MgB2SnO6 (R-3): theory against experiment

Lattice constant c. Calculations give 14.91 Å with DFT-r2SCAN, 15.15 Å with DFT-PBE and 14.9 Å with DFT-PBEsol. In the lab it is 14.93 Å (diffraction).

Lattice constant a. Calculations give 4.717 Å with DFT-r2SCAN, 4.766 Å with DFT-PBE and 4.729 Å with DFT-PBEsol. In the lab it is 4.707 Å (diffraction).

Volume. Calculations give 9.586 Å³/atom with DFT-r2SCAN, 9.58 Å³/atom with PBE0, 9.39 Å³/atom with HSE06+D3, 9.906 Å³/atom with MACE-MPA-0 (machine-learned potential), 9.66 Å³/atom with LAK, 9.961 Å³/atom with SevenNet-0 (machine-learned potential), 9.936 Å³/atom with DFT-PBE, 9.623 Å³/atom with PET-OMAD-S (machine-learned potential), 9.59 Å³/atom with DFT-HSE06, 9.899 Å³/atom with PW91, 9.51 Å³/atom with r2SCANh, 9.955 Å³/atom with SevenNet-l3i5 (machine-learned potential), 9.379 Å³/atom with DFT (LDA) and 9.619 Å³/atom with DFT-PBEsol. Measurements give 9.55 Å³/atom (diffraction).